DFT results

Experiment gives Sr2MgWO6 (I4/m) an optical gap of 3.6 eV (onset of absorption, approximate). HSE06 predicts that strontium magnesium tungstate (space group P-1) has a computed smallest direct gap of 4.518 eV.
evGW0@r2SCAN gives KB3S5 (space group P1) a computed smallest direct gap of 4.676 eV.
DD-PBE0 predicts that Sc2ZnGeO6 (space group R3) (+1.8% shear strain between [11-20] and [1-100]) has a computed smallest direct gap of 5.869 eV.
In the lab, unstrained ZnO (P63mc) shows a band gap of 3.4 eV. DD-r2SCANH predicts that wurtzite ZnO (space group P63mc) (-0.75% biaxial strain in the (10-10) plane) has a computed smallest direct gap of 3.351 eV.
r2SCAN+D3(BJ)-ATM gives SrCaCdTeO6 (space group Cm) a computed smallest direct gap of 2.642 eV.
In the lab, Bi2Se3 (tetradymite, R-3m) shows a band gap of 0.27 eV (298 K). HSE06 gives bismuth selenide (space group P2_1/m) a computed smallest direct gap of 1.510 eV.
r2SCAN predicts that GeSi2 (space group I-4m2) (+2.4% uniaxial strain along [001]) has a computed smallest direct gap of 0.908 eV.
r2SCAN gives ilmenite-type magnesium metastannate (space group R-3) a computed smallest direct gap of 3.738 eV.
r2SCAN0 gives PbHg2ZnTe4 (space group P3m1) (remark: doubtful: the step to a band edge, which was taken from another method's bands, may not hold here) a computed smallest direct gap of 1.534 eV.
In experiments on unstrained PtS (P42/mmc), the optical gap is 1.4 eV (at an unstated temperature, by diffuse reflectance). HSE06 gives platinum(II) sulfide (space group P4_2/m) (+0.75% biaxial strain in the (001) plane) a computed smallest direct gap of 1.296 eV, an energy relative to the unstrained cell of 1.557 meV/atom and a mean in-plane stress, positive in tension of 1.944 GPa.
DD-r2SCANH gives K2Ca2PAs (space group P4mm) a computed smallest direct gap of 3.078 eV.
DD-PBE0 predicts that ordered In0.25Al0.75Sb (space group P-43m) has a computed smallest direct gap of 1.289 eV.